COTe [R3m], 1 GPa by optB88-vdW → volume 24.2 Å³ per atom
Mn2FeAl3 [P4/mmm] by PET-OMat-S (machine-learned potential) → bulk modulus 122 GPa
layered perovskite Sr2VO4 by LDA → net magnetic moment 0.11 μB per atom
AgCrTe2 [Cm] by rMGGAC (remark: not the ground state) → net magnetic moment 0.00 μB per atom
B2 TiAu [Pm-3m], at 7.5 GPa by r²SCAN → density of states within about 0.2 eV of the Fermi level 0.761 states/eV per atom, mean Fermi velocity 3.622 10⁵ m/s, spin polarisation near the Fermi level 18.85 %, largest spin moment on one atom 0.804 μB [experiment: TiAu (orthorhombic Pmma) at ambient pressure: ordered moment = 0.15 μB (for Ti, neutron diffraction)]
TiCr2AlC2 [P63/mmc] by HSE06 → density of states within about 0.4 eV of the Fermi level 0.260 states/eV per atom, spin polarisation near the Fermi level 17.98 %, largest spin moment on one atom 2.142 μB
Y6As2Sb3Bi [C2/m], -1.5% biaxial strain parallel to (001), zero out-of-plane strain by r²SCAN → density of states within about 0.4 eV of the Fermi level 0.118 states/eV per atom, energy relative to the unstrained cell 6.759 meV/atom, mean in-plane stress, positive in tension -2.569 GPa
MnCu2Ga [P4/mmm] by LDA (remark: not the ground state; doubtful: it relaxed to a cell whose proportions differ from the given one's by over 8%) → formation energy 0.01 eV per atom
C6Cl2N4S2 [P21/c], at 6 GPa by HLE17 → theoretical smallest direct gap 1.225 eV
Mn5InAl4 [P4/mmm] by MACE-MPA-0 (machine-learned potential) → elastic constant C44 100.1 GPa, Poisson's ratio (Hill average) 0.280, longitudinal speed of sound in a polycrystal 5.980 km/s, transverse speed of sound in a polycrystal 3.306 km/s, elastic Debye temperature 453.8 K
CsCuF6 [R-3], +1.5% biaxial strain in the (10-10) plane, other dimensions held by HSE06 → mean electron effective mass 3.65 electron masses
TiIr [Pmma] by SCAN → reflectance at 589 nm 54.47 %, refractive index at 589 nm 4.525, refractive index at 193 nm 1.217, extinction coefficient at 193 nm 2.813
Ni8AuInSn2 [P3m1] by MACE-MPA-0 (machine-learned potential) → volume 13.8 Å³ per atom
PtS2Cl6 [P-1], at 4 GPa by TASK (remark: doubtful) → hole mass (harmonic mean over directions) 1.948 m_e
LiBa2AuAs2 [P-6m2] by GGA-PBEsol → lowest optical phonon at the zone centre (negative if imaginary) 63.17 cm⁻¹
Sr6AsP2At3 [C2/m], +2% axial strain in the [100] direction by r²SCAN (remark: doubtful) → mean electron effective mass 0.45 electron masses